First-principles data

Task: estimate the PBE+D3(BJ) result for Li2H2OSe in No. 6.
Answer: calculated lowest direct bandgap 2.592 eV

Task: estimate the PET-MAD-S 1.6 (machine-learned potential) result for wurtzite boron phosphide (P = 10 GPa).
Answer: lowest optical-branch frequency at the BZ center (negative for an imaginary mode) 226.4 cm⁻¹

Task: estimate the SevenNet-0 (machine-learned potential) result for L12 FeNi3 in No. 221 (uniaxial strain ε = +1% along [001]).
Answer: cell volume per atom 11 Å^3/atom
When unstrained FeNi3 (Pm-3m) is measured, the volume is 11.14 Å³/atom (diffraction).

Task: estimate the DFT-PBE result for HfMo2N3 in No. 187.
Answer: density of states N(E) averaged over approximately EF ± 0.4 eV 0.422 states/eV per atom

Q: What does DFT-PBEsol give for HZO (HfZrO4) in No. 12?
A: The calculated band-gap energy is 3.5 eV.

Q: What does DFT-PBEsol give for Sc2GaAl2As5 in No. 44?
A: The formation enthalpy is -0.5 eV/atom.

Q: What does DFT (LDA) give for zinc-blende gallium nitride?
A: The calculated lowest direct bandgap is 1.938 eV.
As measured, GaN (F-43m) has a band gap of 3.23 eV (zincblende, 298 K).

Q: What does DFT (r2SCAN) give for tungsten triselenide (WSe3) in No. 221 (remark: doubtful: it includes the strain energy of another functional's geometry)?
A: The formation enthalpy is 0.2 eV/atom.

Q: What does PBEsol+D3(BJ) give for Zn2InAl3O8 in No. 8?
A: The cell volume per atom is 10 Å^3/atom.

Task: estimate the SevenNet-0 (machine-learned potential) result for RuCoGeSi in No. 99.
Answer: lowest optical-branch frequency at the BZ center (negative for an imaginary mode) 54.87 cm⁻¹

Task: estimate the DFT (LDA) result for Ti2NiAl5 in No. 3 (P = 16 GPa).
Answer: density of states N(E) averaged over approximately EF ± 0.2 eV 0.556 states/eV per atom

Task: estimate the vdW-DF-cx result for Na3LiS4 in No. 164 (+1.2% equibiaxial strain in (0001)) (remark: doubtful).
Answer: hole effective mass (harmonic mean over directions) 1.220 m₀

Q: What does PBE+D3 give for In2Al3As5 in No. 5?
A: The calculated band-gap energy is 1.2 eV.

Task: estimate the optB88-vdW result for PtB in P63/mmc.
Answer: formation enthalpy 0.2 eV/atom

Q: What does PET-OMAD-S (machine-learned potential) give for Hf4ZrN5 in No. 166 (+3% biaxial (010) strain at constant perpendicular cell length)?
A: The strain-induced change in total energy is 36.02 meV per atom and the average in-plane stress (σxx + σyy)/2 (tensile > 0) is 15.59 GPa.

Task: estimate the DFT-PBEsol result for Ti2SiGeN4O2 in No. 1 (-1% equibiaxial strain in (001)).
Answer: conduction-band effective mass 2.90 m₀

Task: estimate the PBE+SOC result for rhodium (Rh).
Answer: density of states N(E) averaged over approximately EF ± 0.2 eV 1.372 states/eV per atom and Fermi-surface average of vF 5.705 10⁵ m/s

Q: What does DFT-PBE give for scandium phosphate (ScPO4) in No. 82 (remark: without LO-TO splitting)?
A: The highest optical phonon frequency at Γ is 1060 cm⁻¹.

Task: estimate the SCAN result for lanthanum hexaboride (LaB6) in No. 221 (uniaxial strain ε = +1.5% along [001]).
Answer: density of states N(E) averaged over approximately EF ± 0.2 eV 0.126 states/eV per atom, strain-induced change in total energy 3.332 meV per atom and uniaxial stress σ (positive in tension) 7.138 GPa

Q: What does r2SCAN+rVV10 give for Pb2SnI6 in No. 164?
A: The cell volume per atom is 42 Å^3/atom.

Task: estimate the PET-OMat-S (machine-learned potential) result for TiGeSi in No. 22 (uniaxial strain ε = -1% along [001]).
Answer: strain-induced change in total energy 1.512 meV per atom and uniaxial stress σ (positive in tension) -3.153 GPa

Q: What does MACE-MPA-0 (machine-learned potential) give for Sn2SbNbO6 in No. 25?
A: The formation enthalpy is -1.6 eV/atom.

Q: What does PET-OMat-S (machine-learned potential) give for fluorite-type lutetium dihydride in No. 225?
A: The bulk modulus is 88 GPa.

Q: What does DFT (LDA) give for TlInAsBr in No. 69?
A: The density of states N(E) averaged over approximately EF ± 0.2 eV is 0.252 states/eV per atom.